## BHSe (Pnnm, No. 58)
HSE06+D3 results
formation energy: -0.23 eV per atom

## Li₆Mg₂Si₃Te₁₂Zn (I4̄, No. 82)
r2SCAN results
formation energy: -0.72 eV per atom

## SrAu2Al (Pnma)
r2SCAN results
formation energy: -0.71 eV per atom

## BaLi₃N₄NbSr (Cc, No. 9)
HSE06 results
formation energy: -0.88 eV per atom

## Mg₃MoN₄ (magnesium molybdenum nitride) (P4̄3m, No. 215)
r2SCAN results
formation energy: -0.94 eV per atom

## CsNaPdP2 (Cmcm)
r2SCAN+rVV10 results
formation energy: -0.62 eV per atom

## GdMnFeO₅ (gadolinium manganese iron oxide) (Pbam, No. 55)
r2SCAN results
formation energy: -2.54 eV per atom

## TiGeO4 (P21/c)
r2SCAN results
formation energy: -2.53 eV per atom

## Al₉Ga₃Sc₂SiZn (Pmmm, No. 47)
r2SCAN results
formation energy: -0.19 eV per atom

## As₇Cd₄CeLiSr₄ (R3m, No. 160), nonmagnetic calculation
r2SCAN results
formation energy: -1.02 eV per atom

## O₂₁Sc₄Si₆Y₂ (C2, No. 5)
r2SCAN results
formation energy: -3.46 eV per atom

## bismuth silicon oxide (I4̄, No. 82)
HSE06 results
formation energy: -1.26 eV per atom

## KMo₃Te₃ (potassium molybdenum telluride) (P6₃/m, No. 176)
r2SCAN results
formation energy: -0.59 eV per atom

## Cl₂Mo₂O₅ (Cmc2₁, No. 36)
r2SCAN results
formation energy: -1.81 eV per atom

## sodium iron phosphate (Pna2₁, No. 33)
r2SCAN+U results
formation energy: -2.27 eV per atom

## BiLi₂S₃SbSe (R3m, No. 160)
r2SCAN+rVV10 results
formation energy: -0.80 eV per atom

## Sr₂PtCuSb₂ (strontium platinum copper antimonide) (P6̄m2, No. 187)
r2SCAN+rVV10 results
formation energy: -0.94 eV per atom

## LuPd2Ag2 (C2/m)
r2SCAN results
formation energy: -0.48 eV per atom

## Cu5ZnTi4Ta4O24 (P222)
r2SCAN+U results
formation energy: -2.52 eV per atom

## GeIn₄Na₁₆Te₁₂ (I23, No. 197)
HSE06 results
formation energy: -0.85 eV per atom

## BaReIrB₂ (barium rhenium iridium boride) (I4̄m2, No. 119)
r2SCAN results
formation energy: -0.34 eV per atom

## Ta-W compound TaW (Imma, No. 74)
r2SCAN results
formation energy: -0.11 eV per atom

## Ti₂NbTe₆ (titanium niobium telluride) (P3̄1m, No. 162)
r2SCAN+D4 results
formation energy: -0.72 eV per atom

## In-Bi compound InBi₃ (P4/nmm, No. 129)
r2SCAN+rVV10 results
formation energy: 0.07 eV per atom

## WFeSi (tungsten iron silicide) (F4̄3m, No. 216)
r2SCAN+rVV10 results
formation energy: -0.16 eV per atom

## ordered Mg₀.₇₅Cd₀.₂₅S (R3̄m, No. 166)
r2SCAN+rVV10 results
formation energy: -1.45 eV per atom

## Rb-Pd compound Rb₂Pd (Fm3̄m, No. 225)
r2SCAN results
formation energy: 0.11 eV per atom

## Ba₃Al₂Sb₄ (barium aluminum antimonide) (Pnnm, No. 58)
HSE06 results
formation energy: -0.88 eV per atom

## CaNb2O6 (P-3)
r2SCAN results
formation energy: -3.10 eV per atom
lab value: CaNb2O6 (Pbcn): formation enthalpy -2664 kJ/mol, or -3.068 eV/atom (powder, 298.15 K)

## DyCu2BS4 (P3121)
r2SCAN results
formation energy: -0.98 eV per atom

## Cs2NaSbF6 (Fm-3m)
rev-vdW-DF2 results
formation energy: -2.74 eV per atom

## silver niobate (Pmc2₁, No. 26)
r2SCAN results
formation energy: -2.08 eV per atom